Q: What does HSE12s give for Ta₆NiPt₃ (Amm2, no. 38)?
A: The calculated band gap is 0.00 eV.

Task: estimate the HSE06 result for scheelite calcium wolframate.
Answer: calculated band gap 5.71 eV

Task: estimate the r2SCAN+rVV10 result for SnSTe (C2/m, no. 12) (+1.6% biaxial strain parallel to (100), zero out-of-plane strain).
Answer: calculated band gap 0.00 eV

Q: What does GW (G0W0@PBE) give for BaZnAsF (P4/nmm, no. 129)?
A: The calculated band gap is 0.90 eV.

Q: What does HSE06 give for LaPdP (P6̄m2, no. 187)?
A: The calculated band gap is 0.00 eV.

Q: What does HSE06 give for IrPdIn (C2/m, no. 12)?
A: The calculated band gap is 0.00 eV.

Experiment gives unstrained Cu2ZnSiTe4 (tetragonal, I-42m) a band gap of 1.47 eV.
Task: estimate the HSE06 result for stannite Cu2ZnSiTe4 (I-42m) (+1.5% uniaxial strain along [110], other dimensions held).
Answer: calculated band gap 0.99 eV

Q: What does HSE06 give for Pt₂P₃N (P2₁, no. 4) (-4.5% uniaxial deformation along [010], cell otherwise fixed)?
A: The calculated band gap is 0.79 eV.

Task: estimate the HSE06 result for TiCu2Ir (Fm-3m).
Answer: calculated band gap 0.00 eV

Task: estimate the DD-RSH-CAM result for SrC₂N₂Se₂ (C2/c, no. 15).
Answer: calculated band gap 5.75 eV

Task: estimate the HSEsol result for TaNi₅Al₄ (P4/mmm, no. 123).
Answer: calculated band gap 0.00 eV

Q: What does HSE06 give for MgCd2Zn2O5 (R3m) (+2% biaxial strain in the (10-10) plane)?
A: The calculated band gap is 1.71 eV.

Task: estimate the B3LYP result for Hg3Zn2S5 (Imm2).
Answer: calculated band gap 1.49 eV

Q: What does HSE06 give for In₅Al₂As₄P₃ (R3m, no. 160)?
A: The calculated band gap is 1.07 eV.

Q: What does HSE06 give for In₃GaSb₄ (P4̄m2, no. 115)?
A: The calculated band gap is 0.27 eV.

Task: estimate the HISS result for Lu₂RuAgC (P4/mmm, no. 123).
Answer: calculated band gap 0.00 eV

Task: estimate the vdW-DF3-opt1 result for Ba3GaO (Pm-3m).
Answer: calculated band gap 0.00 eV

Q: What does HSE06+D3(BJ) give for WMoS₃Se (P3m1, no. 156) (+2.4% axial strain in the [0001] direction)?
A: The calculated band gap is 1.20 eV.

Task: estimate the HISS result for HfIn₂Tl (I4̄m2, no. 119).
Answer: calculated band gap 0.00 eV

Q: What does optB86b-vdW give for ZrRuZn (P6̄2m, no. 189)?
A: The calculated band gap is 0.00 eV.

In experiments on unstrained CdTe (zincblende, F-43m), the band gap is 1.43 eV (298 K).
Task: estimate the vdW-DF-cx result for CdTe (cadmium(II) telluride) (+2% biaxial strain parallel to (110), zero out-of-plane strain).
Answer: calculated band gap 0.40 eV

Task: estimate the MS-PBEl result for BaFe₂PAs (I4mm, no. 107) (+1.5% axial strain in the [100] direction).
Answer: calculated band gap 0.00 eV

Q: What does TASK give for Al₆BSb₇ (R3m, no. 160) (remark: doubtful: so small a gap may close between the k-points)?
A: The calculated band gap is 0.03 eV.

Task: estimate the HSE06 result for Ba₂Cu₂CoO₂S₂ (I4/mmm, no. 139).
Answer: calculated band gap 0.00 eV

Task: estimate the TASK result for Sr₂AlTaO₆ (strontium aluminum tantalate) (P4/mmm, no. 123).
Answer: calculated band gap 1.94 eV

Task: estimate the HSE06 result for Nb₄Ru (I4/m, no. 87).
Answer: calculated band gap 0.00 eV

Experiment gives unstrained Sr2PbO4 (orthorhombic Pbam) a band gap of 1.75 eV (powder, 300 K, UV-Vis diffuse reflectance).
Q: What does HSE06 give for Sr₂PbO₄ (strontium orthoplumbate) (I4/mmm, no. 139) (with the lattice vectors of Sr₂GeO₄)?
A: The calculated band gap is 3.11 eV.

Q: What does HSE06 give for CuAgGa₂Se₂Te₂ (P1, no. 1)?
A: The calculated band gap is 1.22 eV.

Q: What does HSE06 give for Na₂CaHfTe₄ (P2/m, no. 10) (-0.8% isotropic strain within the (001) plane)?
A: The calculated band gap is 0.82 eV.

Q: What does HISS give for ZrTa3Al2 (Fmm2)?
A: The calculated band gap is 0.00 eV.

Q: What does HISS+SOC give for L10 AuCu?
A: The calculated band gap is 0.00 eV.

Task: estimate the HSE06 result for Sn₃Si₂ (R3m, no. 160).
Answer: calculated band gap 0.26 eV